Calculated properties

* CuPt-ordered Ga0.5Al0.5As, at 1.5 GPa: MS2 calculated band gap 1.40 eV
* tetragonal BaLaCuSe4 (#107): PBEsol calculated band gap 0.00 eV
* orthorhombic B3N2P (#44), +3.6% biaxial strain in the (100) plane: GW (G0W0@HSE06) calculated band gap 1.57 eV
* tetragonal magnesium boron nitride (#123), +3% biaxial strain in the (001) plane, other dimensions held: revPBE0 calculated band gap 1.82 eV
* rhombohedral Ga4B3P7 (#160), on the lattice of Ga4B3As7: HSE06 calculated band gap 1.47 eV
* tetragonal RbLiS (#129): GW (G0W0@LDA) calculated band gap 4.57 eV
* body-centered cubic vanadium, +0.75% uniaxial strain along [111]: PBEsol calculated band gap 0.00 eV [experiment: unstrained V (Im-3m): band gap = 0 eV (a metal, no gap)]
* rhombohedral ordered Mg0.5Zn0.5O (#166): RS-DDH calculated band gap 5.15 eV [experiment: Mg0.5Zn0.5O (alloy, P63mc): band gap = 4.5 eV (film)]
* monoclinic Cd2MnI5Cl (#8), +3% uniaxial strain along [100], other dimensions held: PBEsol+DMFT calculated band gap 2.69 eV
* trigonal Ge2Si3C3 (#156): AM05 calculated band gap 0.00 eV
* tetragonal RhIr2Al3 (#123), on the lattice of RhNi2Al3: HSE06 calculated band gap 0.00 eV
* monoclinic SnPbSi2O8 (#10): RS-DDH calculated band gap 2.85 eV
* rhombohedral ordered Cd0.4Mg0.6S0.2Te0.8 (#160): r²SCAN0 calculated band gap 2.51 eV
* orthorhombic Zr2NbIr (#40): HSE06 calculated band gap 0.00 eV
* Hf2Ti2C3 (I4/mmm): PBEsol calculated band gap 0.00 eV
* Co2RhAl3 (Cmmm): HSE06 calculated band gap 0.00 eV
* tetragonal Au2Cu (#140): MS-PBEl calculated band gap 0.00 eV
* cubic Sc2ZnGa (#225): MS2 calculated band gap 0.00 eV
* rhombohedral Ba2LaRuO6 (#148): TASK (remark: not the ground state) calculated band gap 1.32 eV
* orthorhombic Ti2PdSi2 (#71): HSE06 calculated band gap 0.00 eV
* hexagonal WTi5C6 (#187), on the lattice of WMo5C6: r2SCAN calculated band gap 0.00 eV
* ZnAsSe2S (P-1): r²SCAN+D4 calculated band gap 1.40 eV
* monoclinic MgLi2SiSSe3 (#8): HSE12 calculated band gap 3.78 eV
* In2CuGa3O6 (C2/m), +3% biaxial strain in the (001) plane: LDA calculated band gap 0.00 eV